{"compound": "alpha2-AlTi3", "system": "ε_biax = +1.2% in the (10-10) plane", "method": "SevenNet-0 (machine-learned potential)", "volume per atom [Å3/atom]": 16.7, "lab value": "unstrained AlTi3 (P63/mmc): volume = 16.72 Å³/atom (300 K, diffraction)"}
{"compound": "monoclinic ordered Sc0.625Ga0.375N", "space_group": "P2/m", "method": "PET-OMat-S (machine-learned potential)", "volume per atom [Å3/atom]": 10.9}
{"compound": "cubic HfO6Pb2Sr", "space_group": "F-43m", "method": "r2SCAN+rVV10", "volume per atom [Å3/atom]": 14.4}
{"compound": "monoclinic FeNb2S6", "space_group": "Cm", "system": "-0.8% axial strain in the [010] direction", "method": "PET-OMat-S+D3(BJ) (machine-learned potential)", "volume per atom [Å3/atom]": 17.3}
{"compound": "tetragonal Co6MgTa", "space_group": "P4/mmm", "method": "SevenNet-0 (machine-learned potential)", "volume per atom [Å3/atom]": 12.1}
{"compound": "monoclinic ordered GaInSe1.5Te1.5", "space_group": "P2/m", "method": "r2SCAN+D3(BJ)", "volume per atom [Å3/atom]": 26.9}
{"compound": "trigonal Bi5S4SbTe5", "space_group": "P3m1", "system": "ε_biax = +1% in the (0001) plane", "method": "r2SCAN+D3(BJ)", "volume per atom [Å3/atom]": 30.6}
{"compound": "tetragonal Ag2BaCuIn", "space_group": "I4mm", "system": "+3% axial strain in the [001] direction", "method": "PET-OMat-S (machine-learned potential)", "volume per atom [Å3/atom]": 25.2}